Si-wadeite (K2Si4O9) by revTPSS => lattice constant a 6.649 Å, lattice constant c 9.593 Å [experiment: a = 6.612, c = 9.51 Å (high-pressure phase K2SiSi3O9)]
Cl1 Fe1 O1 (#59) by PBE => formation energy -1.05 eV per atom [experiment: formation enthalpy -408.4 kJ/mol (rhombic, 298 K)]
perovskite BaSnO3 by r2SCANh => volume 14.0 Å³ per atom [experiment: volume 13.87 Å³/atom (diffraction)]
B4 C1 (#8) by HSE06 => computed band gap 3.81 eV [experiment: B4 C1 (icosahedral, R-3m): band gap 2.0 eV]
erlichmanite (OsS2) by r2SCAN => volume 14.9 Å³ per atom [experiment: volume 14.79 Å³/atom (diffraction)]
alpha-Sb2O3 by RPBE (remark: it relaxed far from the starting structure) => formation energy -1.19 eV per atom [experiment: formation enthalpy -344.3 kcal/mol for Sb4O6, or -1.493 eV/atom (senarmontite, 298 K)]
rocksalt EuTe by LAK => lattice constant a 6.674 Å [experiment: a = 6.597 Å]
SrIn2As2 (P63/mmc) by PBE => bulk modulus 43 GPa